Formula	Symmetry	Case	lab value	Theory	Remark	Result
Zn3MgSb2S	P4/mmm, tetragonal	-	-	PET-MAD-S 1.6 (machine-learned potential)	-	elastic constant C44 21.79 GPa; polycrystalline Poisson's ratio ν (Hill average) 0.327; aggregate compressional wave velocity V_P 4.039 km s⁻¹; S-wave velocity of the polycrystalline material 2.049 km s⁻¹; θ_D from elastic constants 237.8 K
CoSc3B2C2	Imm2, orthorhombic	under biaxial strain of +0.5% in the (010) plane	-	DFT-LDA	-	DOS near E_F (about ±0.2 eV) 0.654 states/eV per atom
D019 GaTi3	P63/mmc, hexagonal	-	-	SevenNet-l3i5 (machine-learned potential)	-	lowest optical-branch frequency at the BZ center (negative for an imaginary mode) 108.0 cm-1
SiIn	Fm-3m	-	-	revPBE	without LO-TO splitting	top zone-centre optical mode 191 cm-1
tetragonal TiBaO3	-	[100] axis strained uniaxially by +0.5%	unstrained TiBaO3 (P4mm): electron mass = 6.5 m_e	r2SCAN meta-GGA	-	CBM effective mass 0.67 m0
Ir2B3	C2/m, monoclinic	[001] axis strained uniaxially by +0.75%	-	PET-OMAD-S (machine-learned potential)	-	strain energy per atom 0.450 meV atom⁻¹; axial stress under uniaxial loading (tensile positive) 1.972 GPa
alumotantite (TaAlO4)	-	-	-	GGA-PBEsol	-	longest Al–neighbour distance in the first coordination sphere 1.920 Å
L12 Co3Ti	-	under biaxial strain of -1% in the (110) plane	-	PET-OMat-S (machine-learned potential)	-	strain energy per atom 2.530 meV atom⁻¹; half-trace of the in-plane stress tensor (compression negative) -3.671 GPa
ordered Zr0.125Hf0.875Si	Cmmm, orthorhombic	-	-	GGA-PBE	doubtful: it includes the strain energy of another functional's geometry	heat of formation -0.5 eV per atom
Nb2Sr4O9	P-3m1, trigonal	-	-	GGA-PBE	-	V/N 16 Å^3/atom
VSe	P63/mmc, hexagonal	-	-	GGA-PBEsol	not the ground state	DOS near E_F (about ±0.2 eV) 0.989 states/eV per atom; ⟨v_F⟩ 2.524 10⁵ m/s; spin polarization near the Fermi level 44.24 %; highest spin moment of any atom 1.742 μ_B
Li2AgF3	I4/mmm, tetragonal	-	-	GGA-PBEsol	-	computed smallest valence-to-conduction band gap at the same k-point 2.535 eV
Ni3Pd2RuSi3	Amm2, orthorhombic	under biaxial strain of +1.5% in the (001) plane	-	GGA-PBEsol	-	DOS near E_F (about ±0.2 eV) 0.498 states/eV per atom; strain energy per atom 4.548 meV atom⁻¹; half-trace of the in-plane stress tensor (compression negative) 3.945 GPa
rocksalt MgSe	Fm-3m, cubic	-	-	r2SCAN meta-GGA	-	V/N 20 Å^3/atom
ordered Mg0.25Zn0.75O	Amm2, orthorhombic	[010] axis strained uniaxially by -2.4%	-	GGA-PBEsol	-	strain energy per atom 2.593 meV atom⁻¹; axial stress under uniaxial loading (tensile positive) -2.841 GPa
PbZn5S2Se4	Cm	-	-	GGA-PBEsol	-	heat of formation -0.6 eV per atom
Ti2ZrN2O	I4mm, tetragonal	-	-	LAK	doubtful: it includes the strain energy of another functional's geometry	heat of formation -2.0 eV per atom
PdBrCl	Cc, monoclinic	-	-	rev-vdW-DF2	-	heat of formation -0.5 eV per atom
AgNi2Ge	Fm-3m, cubic	-	-	GGA-PBE	-	DOS near E_F (about ±0.2 eV) 0.577 states/eV per atom; ⟨v_F⟩ 5.702 10⁵ m/s
cubic BaZrO3	Pm-3m	-	band gap = 4.74 eV (cubic perovskite, UV-visible transmittance)	vdW-DF2	-	computed electronic band gap 3.0 eV
ReMo2WS8	P-6m2, hexagonal	[11-20] axis strained uniaxially by +2%	-	PBE+D3(BJ)	-	computed electronic band gap 0.0 eV
Nb2LiNaO6	R3, rhombohedral	under 6 GPa	-	GGA-PBEsol	without LO-TO splitting	top zone-centre optical mode 916 cm-1
D022 Al3Nb	-	[001] axis strained uniaxially by +1.2%	unstrained Al3Nb (DO22, I4/mmm): density = 4.5 g/cm³ (approximate); unstrained Al3Nb (I4/mmm): a = 3.841, c = 8.641 Å	GGA-PBEsol	-	lattice parameter a 3.817 Å; unit cell dimension c 8.669 Å; mass density 4.571 g/cm3; mean NN distance 2.699 Å; smallest first-neighbour distance of niobium 2.699 Å; longest Nb–neighbour distance in the first coordination sphere 2.888 Å
BaSrZr2O6	Fm-3m	at 8 GPa	-	HSE06@PBE	-	computed electronic band gap 5.2 eV
moganite (SiO2)	-	-	volume = 12.67 Å³/atom (298 K, diffraction)	BKS (force field)	doubtful	V/N 12 Å^3/atom
ordered Al0.75Ga0.25Bi	P-43m, cubic	under biaxial strain of +0.5% in the (001) plane	-	GGA-PBE	-	strain energy per atom 0.277 meV atom⁻¹; half-trace of the in-plane stress tensor (compression negative) 0.275 GPa
Os2Si3	Pbcn, orthorhombic	-	volume = 13.74 Å³/atom (diffraction)	GGA-PBEsol	-	V/N 14 Å^3/atom
LaPdSb2	P4/nmm	-	-	GGA-PBEsol	-	V/N 25 Å^3/atom
SnFe3	P63/mmc, hexagonal	AFM, alternating (0001) planes	SnFe3 (P63/mmc): ordered moment = 2.2 μB (for Fe, saturation magnetisation)	DFT-LDA	-	DOS near E_F (about ±0.2 eV) 1.108 states/eV per atom; highest spin moment of any atom 1.954 μ_B
SnGaNi	I4mm, tetragonal	-	-	PET-OMat-S (machine-learned potential)	-	V/N 18 Å^3/atom
Sr3FeTa2O9	C2	-	-	r2SCAN meta-GGA	-	highest spin moment of any atom 3.650 μ_B
ReHfS2Te2	P3m1, trigonal	-	-	rev-vdW-DF2	-	DOS near E_F (about ±0.2 eV) 0.759 states/eV per atom